Crystal & Symmetry & System & Theory & Result & experimental value \\
\hline
Mg16CuGe16Sb31 & P2 & - & HSEsol & heat of formation -0.09 eV atom⁻¹ & - \\
Pb2ScNbO6 & R3 & Tl on Pb's site & r²SCAN, against HSE06's band edges & defect donor level below the conduction band edge 2.78 eV; depth of the impurity acceptor level above the top of the valence band 1.14 eV; depth of the deepest CTL from the closest band edge 1.14 eV & - \\
rhombohedral Ta$_4$BSe$_8$ & R3m, #160 & - & r²SCAN & atomic volume 20.4 Å³/atom & - \\
rhombohedral LiZnSnSbO$_6$ & R3, #146 & - & r²SCAN+rVV10 & heat of formation -1.85 eV atom⁻¹ & - \\
hexagonal Ba$_7$(BO$_3$)$_3$(PO$_4$)Te & P6$_3$mc, #186 & - & r²SCAN & shear modulus 28 GPa; Young's modulus 70 GPa & - \\
hexagonal Pb$_2$Sc$_5$Ti$_2$N$_6$ & P6$_3$/mmc, #194 & - & r²SCAN+rVV10 & net magnetization 0.00 μB per atom & - \\
CaFe5O9 & P21/c & - & r²SCAN+U & shear modulus 79 GPa; Young's modulus 207 GPa & - \\
cubic La$_4$Rh$_3$ & I$\bar{4}$3d, #220 & - & r²SCAN+rVV10 & atomic volume 25.4 Å³/atom & volume = 25.70 Å³/atom (diffraction) \\
HfSn2O6 & P42/mnm & - & HSE06 & calculated smallest direct gap 4.21 eV; calculated band gap in the presence of spin-orbit coupling 4.22 eV; density ρ 7.72 g/cm^3; energy relative to competing phases 32 meV per atom & - \\
orthorhombic TaNiGe & Pnma, #62 & - & OFR2 & calculated band gap 0.00 eV & - \\
Li7BiSe2 & Immm & - & r²SCAN & B$_0$ 31 GPa & - \\
monoclinic ordered K$_{0.5}$Na$_{0.5}$SbS$_2$ & C2, #5 & - & HSE06 & calculated smallest direct gap 1.93 eV; calculated band gap in the presence of spin-orbit coupling 1.85 eV & - \\
trigonal Mn$_2$Ga$_2$S$_5$ & P$\bar{3}$m1, #164 & - & r²SCAN+rVV10 & calculated band gap 0.80 eV & band gap = 1.58 eV (powder, diffuse reflectance) \\
trigonal ordered TaRu$_2$Sn$_{0.5}$Ge$_{0.5}$ & P$\bar{3}$m1, #164 & - & r²SCAN & shear modulus 65 GPa; Young's modulus 178 GPa & - \\
tetragonal niobium(IV) sulfide (NbS$_2$) & I4/m, #87 & (1 0 0) face & PBEsol & surface formation energy 0.26 J m⁻² & - \\
Mg3Nb4O12F2 & C2/c & - & r²SCAN & ε$_∞$ (r2SCAN) 4.06 & - \\